Calculated properties

Cd3ZnTe2Se2 [Cmm2]
functional: PBEsol
V/N: 29.3 Å^3/atom

NbBSi2 [R3m]
functional: PBEsol
near-Fermi-level density of states (DOS, window half-width ≈ 0.2 eV): 0.409 states/eV per atom
average v_F: 5.334 10⁵ m/s

CoFeTe2(1 0 0) surface [Imm2], 5.9-Å-thick slab
functional: RPBE
remark: doubtful
near-Fermi-level density of states (DOS, window half-width ≈ 0.2 eV): 0.759 states/eV per atom
spin polarisation in the vicinity of the Fermi level: -4.39 %
largest local magnetic moment (spin contribution): 2.095 μ_B

CuLiS [P42/mmc]
functional: PBEsol
lattice constant a: 3.940 Å
lattice constant c: 5.373 Å
density: 4.083 g/cm³
⟨d_NN⟩: 2.384 Å
mean bond length at the Cu site for 10-fold coordination: 2.605 Å

CsCl-type AlSc, point defect Zr_Sc, 1 of 16 replaced
functional: r2SCAN
substitution energy E_sub: 0.28 eV

GaInSe2, two-dimensional crystal
functional: HSE06@PBE
remark: doubtful
ionization energy: 5.65 eV

Sc3GaN4 [Pmm2], point defect Si_Ga, 1 of 4 replaced
functional: PBE
substitution energy E_sub: -0.46 eV

YScInN3 [C2/m], (100) surface, 9.8 Å film
functional: PBEsol
ionization energy: 3.33 eV

Cd3In [R-3m], (10-10) surface, 4.8 Å film
functional: PBE
⟨d_NN⟩: 3.067 Å
geometric slab thickness excluding atomic radii: 3.381 Å
shortest nearest-neighbor distance: 3.034 Å

Sn2S3Te [P3m1]
functional: optB88-vdW
near-Fermi-level density of states (DOS, window half-width ≈ 0.4 eV): 0.286 states/eV per atom

3R-niobium(IV) selenide [R3m], two-dimensional crystal, 1-layer-thick film
functional: r2SCAN
work function Φ: 5.65 eV
expt.: NbSe2 (P63/mmc): work function = 5.9 eV

plumbous bromide [Cmce]
functional: r2SCAN
theoretical energy gap: 2.90 eV
expt.: PbBr2 (Pnma): optical gap = 3.93 eV (8 K, two-photon excitation spectroscopy)

CuAuHf4 [C2/m]
functional: revPBE
near-Fermi-level density of states (DOS, window half-width ≈ 0.2 eV): 0.476 states/eV per atom

NiAs-type CuSn, neutral point defect Sn_Cu, supercell size: 32 atoms
functional: r2SCAN+D3(BJ)-ATM
near-Fermi-level density of states (DOS, window half-width ≈ 0.4 eV): 0.349 states/eV per atom

metallic silver(1 1 1) surface, 4.8-Å-thick slab
functional: revPBE
theoretical energy gap: 0.00 eV
expt.: bulk Ag (Fm-3m): band gap = 0 eV (a metal, no gap)

InGaS2 [P63mc], sheet, 1 layer
functional: optB88-vdW
remark: doubtful: it includes the strain energy of another functional's geometry
enthalpy of formation: -0.62 eV/atom